DFT results

## CsLaHg2Cd2 [P-3m1, #164]
DFT-PBEsol results
minimum eigenvalue of the electron-phonon resistivity tensor ρe-ph at room temperature: 34.45 μΩ cm
electrical resistivity anisotropy ratio (max/min): 6.46
phonon-limited electrical resistivity at 77 K from the Ziman formula: 10.95 μΩ cm
phonon-limited (1/ρ)(dρ/dT) at room temperature: 0.34 % per K
Drude relaxation time at room temperature: 8.1 fs
unscreened plasma energy ħω_p calculated with the PBEsol functional: 3.55 eV

## NdTiGe [P4/nmm, #129]
DFT-r2SCAN results
remark: 4f moments left out
magnetization M: 0.56 μB/atom

## KLiSe [P4/nmm, #129]
r2SCAN+rVV10 results
mean atomic volume: 23.9 Å³/atom
expt.: volume 24.62 Å³/atom (diffraction)

## iodine monochloride (ICl) [P2_1/c, #14]
r2SCAN+rVV10, averaged at 300 K results
mean hole effective mass mh*: 3.14 m_e